When tetragonal CoF2 (P4_2/mnm, No. 136) is calculated with RPBE, the stiffness matrix element C33 is 161 GPa, the stiffness matrix element C44 is 30.5 GPa and the stiffness matrix element C66 is 66.6 GPa. We ran BLYP on Cr3Ir (Pm-3n) and found that its volume per atom is 13.3 Å³ per atom. As measured, Cr3Ir (Pm-3n) has a volume of 12.71 Å³/atom (diffraction). When pyrite-type MnTe2 (Pa-3, No. 205) is calculated with HSEsol, the calculated smallest direct gap is 0.69 eV. We ran G0W0@PBE on Ba2YGaTe5 (Cmc21) (on the r2SCAN+rVV10 structure) and found that its calculated bandgap energy is 1.25 eV. In the lab, it shows a band gap of 1.08 eV (powder, diffuse reflectance). When ferroelectric LiNbO3 (R3c) is calculated with r2SCANh, the high-frequency relative permittivity is 4.63. Experiment gives it an electronic permittivity of 4.5 (single crystal, at 1060 nm, square of refractive index at 1.06 um). When TlCl (Pm-3m) is calculated with revTPSS, the B0 is 27 GPa. Measurements on it find a bulk modulus of 23.5 GPa. When orthorhombic Cd4P2I3 (Pbca, No. 61) is calculated with vdW-DF2, the volume per atom is 32.9 Å³ per atom. In the lab, it shows a volume of 28.83 Å³/atom (diffraction). When zinc-blende BP is calculated with r2SCAN+rVV10, the highest zone-center phonon frequency with LO-TO splitting is 826 cm⁻¹ and the zone-center LO phonon frequency is 826 cm⁻¹. When BP (F-43m) is measured, the zone-centre LO phonon is 103.4 meV (zincblende, 300 K, Raman). When W5B21 (P63/m) is calculated with vdW-DF3-opt2, the B0 is 287 GPa. When tetragonal ZrSiS (P4/nmm, No. 129) is calculated with B3LYP, the B0 is 123 GPa. Experiment gives it a bulk modulus of 141 GPa (tetragonal PbFCl-type, high-pressure synchrotron XRD). When Heusler Rh2CuSn (Fm-3m, No. 225) is calculated with AM05, the volume per atom is 14.3 Å³ per atom. As measured, it has a volume of 14.51 Å³/atom (diffraction). We ran rVV10 on bismuthinite (Bi2S3) (Pnma) and found that its cell length a is 11.423 Å, its cell length b is 4.060 Å and its c is 11.224 Å. Measurements on it find a = 11.345, b = 3.994, c = 11.193 Å (diffraction, on the paper's own axes). When orthorhombic BaMgF4 (Cmc2_1, No. 36) is calculated with AM05, the calculated bandgap energy is 7.03 eV. Experiment gives it an optical gap of 9.5 eV (absorption onset from transmission and excitation spectra). When rhombohedral K3B6O10Cl (R3m, No. 160) is calculated with r2SCAN0, the calculated smallest direct gap is 8.07 eV. When red bronze KMo3O9 (C2/m) (on the r2SCAN+U structure) is calculated with PBE0, the calculated bandgap energy is 1.65 eV. We ran LDA on C14 HfMn2 and found that its cell length a is 4.777 Å and its c is 7.959 Å. Experimentally, it has a = 4.995, c = 8.213 Å (MgZn2 type, X-ray powder diffraction). We ran revPBE on perovskite KCoF3 (remark: in its own antiferromagnetic order) and found that its total magnetic moment per atom is 0.00 μ_B/atom. When orthorhombic YF3 is calculated with HSE06+D3, the calculated smallest direct gap is 10.33 eV. We ran HSEsol on L12 ScAl3 (Pm-3m) and found that its G (polycrystalline average) is 81.4 GPa, its orientation-averaged Young's modulus is 190 GPa, its isotropic Poisson ratio ν is 0.169, its stiffness matrix element C11 is 204 GPa, its stiffness matrix element C12 is 41.8 GPa and its stiffness matrix element C13 is 41.8 GPa. When it is measured, the shear modulus is 68 GPa, the Young's modulus is 166 GPa (295 K) and the Poisson's ratio is 0.22 (L1_2, 298 K). When pyrite CoS2 is calculated with r2SCAN+rVV10, the stiffness matrix element C33 is 202 GPa, the stiffness matrix element C44 is 79.6 GPa and the stiffness matrix element C66 is 79.6 GPa. When Be3Mn4Si3O12S (P-43n) is calculated with vdW-DF3-opt2, the calculated bandgap energy is 2.43 eV. When Y5Sn3 (P63/mcm) is calculated with vdW-DF-cx, the cell length a is 8.875 Å and the c is 6.484 Å. In experiments on Y5Sn3 (P63/mcm), a = 8.902, c = 6.536 Å (precipitate in Ti alloy). We ran HSE06+D3 on B1 KBr and found that its cell length a is 6.484 Å. Experiment gives it a = 6.59 Å (rock salt, single crystal, X-ray diffraction). When Na3Sn2ClF6 (R-3c) is calculated with HSE06, the volume per atom is 17.7 Å³ per atom.